First-principles data

Crystal & Symmetry & System & measured & Functional & Remark & Mean atomic volume [A^3/atom] \\
\hline
orthorhombic Y$_{4}$SeS$_{3}$Cl$_{4}$ & Fmm2, No. 42 & - & - & rVV10 & - & 27.2 \\
monoclinic Al$_{3}$BP$_{4}$ & Cm, No. 8 & - & - & r²SCAN & - & 18.2 \\
rhombohedral ordered Hg$_{0.75}$Zn$_{0.25}$Se & R3m, No. 160 & - & - & SevenNet-0 (machine-learned potential) & - & 29.0 \\
cubic CoWTa$_{2}$ & Fm$\bar{3}$m, No. 225 & - & - & HSE06 & - & 16.0 \\
half-Heusler NiZrGe & F$\bar{4}$3m, No. 216 & -1.5% biaxial strain in the (001) plane & - & r²SCAN & - & 16.4 \\
tetragonal ZnLa$_{2}$BaS$_{5}$ & I4/mcm, No. 140 & - & volume = 24.20 Å³/atom (diffraction) & PET-MAD-S 1.6 (machine-learned potential) & - & 24.3 \\
tetragonal CuNa$_{4}$KO$_{2}$Se & P4/mmm, No. 123 & +3% uniaxial strain along [001] & - & r2SCAN+rVV10 & - & 20.8 \\
tetragonal Cs$_{2}$SeI$_{4}$ & I4/mmm, No. 139 & - & - & r²SCAN & - & 52.8 \\
GaBNAs & P3m1 & - & - & r²SCAN & - & 12.7 \\
rhombohedral CdPb$_{4}$STe$_{4}$ & R$\bar{3}$m, No. 166 & at 6 GPa & - & SG4 & - & 27.4 \\
hexagonal Ru$_{2}$Si & P$\bar{6}$2m, No. 189 & - & - & PET-OMat-S (machine-learned potential) & - & 13.6 \\
orthorhombic VNbO$_{5}$ & Ama2, No. 40 & - & - & r²SCAN & doubtful: the cells may differ in a second way, such as a distortion that only some of them made, so their differences needn't come from the stated change & 20.3 \\
orthorhombic Mo$_{2}$RuNb & Imm2, No. 44 & - & - & HSE06 & - & 15.4 \\
ZrO & P4/nmm & - & ZrO (Fm-3m): volume = 12.33 Å³/atom (diffraction) & r²SCAN & - & 12.9 \\
NaYIn2Br6 & R3 & - & - & LDA & - & 31.1 \\
Ag6AsPS8 & Pm & -1.6% uniaxial strain along [100] & - & HSE06 & - & 22.4 \\
rhombohedral ordered Ge$_{0.375}$Si$_{0.625}$ & R3m, No. 160 & - & - & HSE06 & - & 21.1 \\
trigonal V$_{2}$TiCN$_{2}$ & P3m1, No. 156 & - & - & r²SCAN & - & 9.2 \\
trigonal MoW$_{3}$Si$_{2}$C$_{6}$ & P3m1, No. 156 & - & - & LDA & - & 11.6 \\
GaS & R3m & +3% biaxial strain in the (0001) plane & unstrained GaS (P63/mmc): volume = 21.57 Å³/atom (diffraction) & LDA & - & 21.5 \\
rhombohedral Ni$_{3}$Pt$_{2}$ & R$\bar{3}$m, No. 166 & - & - & MACE-MPA-0 (machine-learned potential) & - & 13.2 \\
cubic ZnNiPtHf & F$\bar{4}$3m, No. 216 & -1% biaxial strain in the (111) plane & - & LDA & - & 14.4 \\
LaLuCu2O2Se2 & P4mm & - & - & MACE-MPA-0 (machine-learned potential) & - & 17.5 \\
cubic GaYF$_{6}$ & Fm$\bar{3}$m, No. 225 & +2% biaxial strain in the (001) plane & - & PET-MAD-S 1.6+D3(BJ) (machine-learned potential) & - & 17.3 \\
rhombohedral NiRh$_{3}$La$_{2}$ & R$\bar{3}$m, No. 166 & - & - & PBEsol & - & 17.5 \\
tetragonal FeCo & - & - & FeCo (Pm-3m): volume = 11.66 Å³/atom (diffraction) & r²SCAN & - & 11.2 \\
InAlB2As4 & Pmm2 & - & - & r2SCAN+SOC & - & 19.2 \\
tetragonal PdMoTiHf & P4mm, No. 99 & - & - & r²SCAN & - & 16.9 \\
PdCu4As & F-43m & - & - & HSE06 & - & 13.5 \\
tetragonal ordered SnS$_{0.5}$Se$_{0.5}$ & I4$_{1}$/amd, No. 141 & - & - & SCAN & - & 25.7 \\
tetragonal GaZn$_{2}$Ir$_{4}$Mg & P4/mmm, No. 123 & - & - & r2SCAN+SOC & - & 13.8 \\
tetragonal WCrMo$_{4}$Ta$_{2}$N$_{4}$ & I4mm, No. 107 & - & - & r²SCAN & - & 12.0 \\